First-principles data

formula; space group; theory; result; expt.
AuBiRb2; Cmcm; r2SCAN; "crystal density 6.02 g/cm^3; cohesive energy Ec 2.32 eV per atom"; -
Cl8Hg2PdTl2; C2/m; r2SCAN+rVV10; "crystal density 5.87 g/cm^3; decomposition energy ΔEd (compound minus competing phases) -15 meV per atom; cohesive energy Ec 2.59 eV per atom"; -
BaLaTe2; P63/mmc; PBE; heat of formation -1.66 eV per atom; -
BaMnO2; I-42d; r2SCAN+rVV10; total magnetic moment per atom 0.00 μB/atom; -
Na2O7W2; Fd-3m; r2SCAN; heat of formation -2.02 eV per atom; Na2O7W2 (Cmce): formation enthalpy = -574.8 kcal/mol, or -2.266 eV/atom (298 K)
BiF6LiNa2; Pmn21; a learned potential, on a structure that the potential relaxed and DFT didn't; "mean atomic volume of the structure optimised with a machine-learned potential and not with DFT 12.96 Å3/atom; formation energy from a machine-learning potential on its own relaxed structure without DFT relaxation -2.741 eV per atom; MLIP energy above competing phases (MLIP-relaxed structure, no DFT relaxation) 58 meV per atom"; -
FeLu2MnO6; P21/c; r2SCAN; "largest atomic magnetic moment 3.81 Bohr magnetons; net magnetization 0.00 T; energy advantage of parallel spin alignment over the best alternative arrangement -105.9 meV per magnetic atom"; -
Zr6InPb; Fm-3m; r2SCAN; atomic volume 22.5 Å3/atom; -
Br2Pt; P21/c; HSE06; calculated smallest direct gap 2.23 eV; -
cubic Rb2GeF6; Fm-3m; HSE06; heat of formation -2.88 eV per atom; -
Mo(110) slab; Im-3m; r2SCAN; surface energy 3.04 J/m²; Mo (bcc, Im-3m): mean surface energy = 2.2 J/m²
GeTe; Pnma; r2SCAN+rVV10; bulk elastic modulus 25 GPa; GeTe (R3m): bulk modulus = 36.7 GPa (resonant ultrasound spectroscopy at room temperature)
MnNiS2; R-3m; r2SCAN; total magnetic moment per atom 1.75 μB/atom; -
BaCaMn2O6; C2221; PBEsol; atomic volume 11.6 Å3/atom; -
AsLiMn; P42/mmc; r2SCAN; "largest atomic magnetic moment 4.11 Bohr magnetons; net magnetization 0.00 T"; AsLiMn (tetragonal, antiferromagnetic, P4/nmm): ordered moment = 3.72 μB (for Mn, 1.6 K, neutron powder diffraction)
HPbZr3; Pm-3m; r2SCAN; atomic volume 18.4 Å3/atom; -
AlLi3O5Si; Pna21; r2SCAN; "crystal density 2.63 g/cm^3; decomposition energy ΔEd (compound minus competing phases) -9 meV per atom; cohesive energy Ec 5.56 eV per atom"; -
BeFeMnTa; F-43m; r2SCAN; heat of formation 0.06 eV per atom; -
Eu2HfO4; P21/c; PBE; heat of formation -3.12 eV per atom; -
Al2C3TiV4; R-3m; r2SCAN; "crystal density 4.92 g/cm^3; decomposition energy ΔEd (compound minus competing phases) -3 meV per atom; cohesive energy Ec 6.01 eV per atom; DOS at EF 0.44 per eV per atom"; -
stannite CuGaSe4Zn2; I-42m; r2SCAN; "crystal density 5.41 g/cm^3; cohesive energy Ec 3.18 eV per atom"; -
NaB2H7; Pnn2; r2SCAN; heat of formation -0.23 eV per atom; -
N4P2Sr; C2; r2SCAN; atomic volume 12.3 Å3/atom; -
Ce4U3O12; P-3m1; r2SCAN+U; atomic volume 14.8 Å3/atom; -
AsLiSr; Pnma; the RPA on two polymorphs (on PBEsol's orbitals); ΔE_RPA (this structure minus the other) -2 meV per atom; -
orthorhombic NiGe; Pnma; PBE; total magnetic moment per atom 0.00 μB/atom; -
CdPb2Rh2; P4/mbm; r2SCAN; atomic volume 19.8 Å3/atom; -
Sr2CdGe; Fm-3m; r2SCAN; bulk elastic modulus 35 GPa; -
AuF5Xe; Cm; r2SCAN+D4; atomic volume 16.9 Å3/atom; -
CsKSbCl6; P-1; HSEsol; calculated VBM–CBM gap 0.91 eV; -
O6Pb2TcTi; Pc; r2SCAN+U; "crystal density 8.67 g/cm^3; decomposition energy ΔEd (compound minus competing phases) 5 meV per atom"; -
BiSb3Te6; R3m; r2SCAN+rVV10; heat of formation -0.17 eV per atom; -